Simulation summary

formula, space group, system, expt., theory, remark, result
Mg6S2SeTe3, Cm, -, -, LDA, -, electron effective mass m* 0.20 m₀
Li2MnZrF8, I-4, -, -, r²SCAN, -, net magnetization 0.42 μB per atom
InVCSn, P3m1, at 0.5 GPa, -, LDA, -, "near-Fermi-level density of states (DOS, window half-width ≈ 0.2 eV) 0.717 states/eV per atom; mean magnitude of the group velocity on the Fermi surface 2.465 10⁵ m/s; spin polarization near the Fermi level 24.77 %; largest on-site spin moment 0.363 μB"
InAl3P2As2, R3m, -0.75% biaxial strain in the (0001) plane, -, GGA-PBEsol, -, strain along the (0001) plane normal 0.426 %
Sr2CuWO6, I4/m, +3% uniaxial strain along [100], -, GGA-PBE, doubtful, "near-Fermi-level density of states (DOS, window half-width ≈ 0.2 eV) 0.166 states/eV per atom; strain energy E_s 4.075 meV atom⁻¹"
B2 CoFe, Pm-3m, -, -, r²SCAN, doubtful, mean magnitude of the group velocity on the Fermi surface 6.091 10⁵ m/s
SnPt3, Pm-3m, on the lattice of VPt3, -, r2SCAN+rVV10, -, computed band gap E_g 0.00 eV
CsSrVO4, P2_12_12_1, -, -, r²SCAN, -, largest on-site spin moment 0.000 μB
Mg2Zn3S4Se, R3m, -, -, GGA-PBEsol, -, E_f -1.01 eV per atom
InBNP, P-6m2, -, -, mBJ, doubtful, directionally averaged hole effective mass (harmonic mean) 0.365 m₀
NaLaZr2O6, Fm-3m, -, -, GGA-PBE, -, E − E(Imm2) 122.4 meV atom⁻¹
K6ZnTe4, P63mc, -, -, r²SCAN, -, directionally averaged hole effective mass (harmonic mean) 0.857 m₀
Ca2Ta2O7, Fd-3m, -, -, revPBE, -, computed band gap E_g 2.45 eV
layered perovskite K2NiF4, -, -, -, PBE0, -, net magnetization 0.00 μB per atom
Sc4Ga3PN8, Pm, -, -, PET-OMAD-S (machine-learned potential), -, E_f -1.06 eV per atom
HfZr2NbO8, Pmm2, +1.2% biaxial strain in the (001) plane, -, GGA-PBE, "doubtful: the average over energy may be far from the value at the Fermi level itself, and can even change the other way", "near-Fermi-level density of states (DOS, window half-width ≈ 0.4 eV) 0.255 states/eV per atom"
PtRu3, R-3m, -3% uniaxial strain along [1-100], -, GGA-PBE, -, volume per atom 14.1 A^3/atom
Ga2PAs, R3m, R3m order with 38% unlike pairs, -, GFN1-xTB (tight binding), -, volume per atom 23.3 A^3/atom
TiZn2, P6_3/mmc, -1.5% uniaxial strain along [11-20], unstrained TiZn2 (P63/mmc): volume = 15.19 Å³/atom (diffraction), PET-OMat-S (machine-learned potential), -, volume per atom 15.1 A^3/atom
MgAg2CrF7, Imma, -, -, PBE+U, -, net magnetization 0.27 μB per atom
rhombohedral LaGaO3, -, -, -, GGA-PBE, without LO-TO splitting, highest phonon wavenumber at q = 0 (without LO–TO splitting) 660 cm-1
TaMo, Cmmm, -, -, MACE-MPA-0 (machine-learned potential), -, volume per atom 16.8 A^3/atom
PtPd2NiSi4, Pm, +0.75% biaxial strain in the (001) plane, -, SevenNet-l3i5 (machine-learned potential), -, strain energy E_s 0.759 meV atom⁻¹; mean in-plane normal stress in the tension-positive convention 1.123 GPa
α-CsCl, Pm-3m, "+1.5% biaxial strain in the (110) plane, other dimensions held", unstrained CsCl (Pm-3m): band gap = 8.1 eV, GW (G0W0 from PBE), -, computed band gap E_g 7.36 eV